Compound; Space group; Case; Functional; Remark; Result; lab value
Li6CoMnN4; I222; +1.5% biaxial strain in the (001) plane; WC; doubtful; computed band gap 0.0 eV; -
2H-silver; -; -; DFT (LDA); -; "density of states within about 0.2 eV of the Fermi level 0.294 states/eV per atom; mean Fermi velocity 13.14 10⁵ m/s"; -
TaNb₃S₈; P2/m; -; RPBE; -; density of states within about 0.4 eV of the Fermi level 0.555 states/eV per atom; -
PtHf₄C₄Sn; P3m1; -; PET-OMat-S (machine-learned potential); -; bulk modulus 126 GPa; -
Ga₂TeSe; R3m; -3.6% biaxial (0001) strain at constant perpendicular cell length; rev-vdW-DF2; without LO-TO splitting; highest zone-center phonon 297 cm⁻¹; -
In3GaPSb3; Pmm2; -; PET-MAD-S 1.6 (machine-learned potential); -; "shear modulus (Hill average) 24.04 GPa; Young's modulus (Hill average) 61.86 GPa; Poisson's ratio (Hill average) 0.287; Vickers hardness (empirical estimate) 3.630 GPa; longitudinal speed of sound in a polycrystal 3.843 km/s; transverse speed of sound in a polycrystal 2.102 km/s"; -
TiOS; Cmmm; -; DFT (PBE); -; "lattice constant a 6.634 Å; lattice constant b 8.604 Å; lattice constant c 3.046 Å; density 3.665 g/cm³; mean distance to the nearest neighbour 2.117 Å"; -
alpha-cristobalite germanium dioxide; -; under biaxial strain of +1.6% in the (110) plane; DFT (PBEsol); -; volume 15 Å³ per atom; unstrained GeO2 (P42/mnm): volume 9.21 Å³/atom (diffraction)
purple plague (AuAl₂); Fm3̄m; -1% uniaxial strain parallel to [111]; EAM (force field); -; lowest optical phonon at the zone centre (negative if imaginary) 159.7 cm⁻¹; -
lutetium pyrosilicate; P2₁/m; -; DFT (PBEsol); -; static dielectric constant 10; -
Ga2AlP3; Cc; -; PET-OMat-S+D3(BJ) (machine-learned potential); -; volume 20 Å³ per atom; -
Y₃Sc₄InN₈; Pm; at 6 gigapascals; vdW-DF-C09; -; computed smallest direct gap 0.387 eV; -
CoAl₂; I4/mmm; -; SevenNet-0 (machine-learned potential); -; volume 15 Å³ per atom; -
In₆As₅N; P31m; under biaxial strain of +1.2% in the (0001) plane; GFN1-xTB (tight binding); -; volume 26 Å³ per atom; -
Ti₃MoSi₂C₆; C2; under biaxial strain of -2% in the (001) plane; DFT (r2SCAN); -; "density of states within about 0.4 eV of the Fermi level 0.413 states/eV per atom; energy relative to the unstrained cell 6.639 meV/atom; mean in-plane stress, positive in tension -4.397 GPa"; -
HfZr; P-6m2; -; DFT (PBEsol); -; "density of states within about 0.2 eV of the Fermi level 0.902 states/eV per atom; mean Fermi velocity 3.124 10⁵ m/s"; -
Mg₂Ni₃P; R3̄m; uniaxial strain ∥ [0001]: +1.5%, transverse dimensions constant; MACE-MPA-0 (machine-learned potential); -; "energy relative to the unstrained cell 2.256 meV/atom; uniaxial stress, positive in tension 3.653 GPa"; -
Pb2MnSn2O8; P21/m; -; PBE+U; -; largest spin moment on one atom 4.520 μB; -
tantalum diselenide; -; nanosheet, uniaxial Δa/a_0 = +0.75%, with a the shortest lattice vector; DFT (PBE); -; work function 5.4 eV; -
Ti7V; P-6m2; -; BLYP; -; density of states within about 0.2 eV of the Fermi level 1.352 states/eV per atom; -
ScAlO3; Cm; -; DFT (r2SCAN); -; "density 3.692 g/cm³; mean distance to the nearest neighbour 1.887 Å; lattice constant a 11.75 Å; lattice constant b 3.032 Å; lattice constant c 6.336 Å; β of the conventional cell 107.0 °"; ScAlO3 (perovskite, Pnma): density 4.28 g/cm³
Sn4TiS2Se8; P3m1; -; rev-vdW-DF2; -; computed smallest direct gap 0.384 eV; -
K₃B₂Nb₃O₁₂; P31m; under biaxial strain of +0.8% in the (0001) plane; DFT (PBEsol); -; strain normal to the (0001) plane -0.746 %; -
sodium nitrite; Imm2; -; DFT (PBEsol); -; static dielectric constant 5; static permittivity 8
TaNbW₂Mo₂; Amm2; uniaxial strain ∥ [010]: +2%, transverse dimensions constant; PET-OMAD-S (machine-learned potential); -; "energy relative to the unstrained cell 6.509 meV/atom; uniaxial stress, positive in tension 6.422 GPa"; -
diamond-cubic Ge; Fd-3m; at 1.5 GPa; PET-OMAD-S (machine-learned potential); -; "longitudinal speed of sound in a polycrystal 4.764 km/s; transverse speed of sound in a polycrystal 2.686 km/s; elastic Debye temperature 316.0 K"; "Ge (Fd-3m) at ambient pressure: longitudinal speed of sound 5.18 km/s (293 K); Ge (cubic, Fd-3m) at ambient pressure: transverse speed of sound 3.207 km/s (0 K); Ge (diamond cubic, Fd-3m) at ambient pressure: Debye temperature 378 K (calorimetric, from low-temperature heat capacity)"
tungsten phosphide; I4₁md; -; DFT (LDA); -; "density of states within about 0.2 eV of the Fermi level 0.525 states/eV per atom; mean Fermi velocity 4.786 10⁵ m/s"; -
CsCl-type VFe; -; -; DFT (PBEsol); -; bulk modulus 236 GPa; bulk modulus 176 GPa (ultrasonic pulse-echo)
Ge₂STe; Pm; under biaxial strain of +0.8% in the (001) plane; DFT (PBE); -; volume 26 Å³ per atom; -
Ta₂NbWO₈; C2/m; +2.4% biaxial (001) strain at constant perpendicular cell length; PET-OMat-S (machine-learned potential); -; "energy relative to the unstrained cell 17.13 meV/atom; mean in-plane stress, positive in tension 8.783 GPa"; -
Mg₂STe; P4/mmm; at 8 gigapascals; DFT (PBE); -; computed smallest direct gap 1.385 eV; -
CaTiO2S; P4/mmm; -; DFT (PBE); -; electron effective mass 0.45 electron masses; -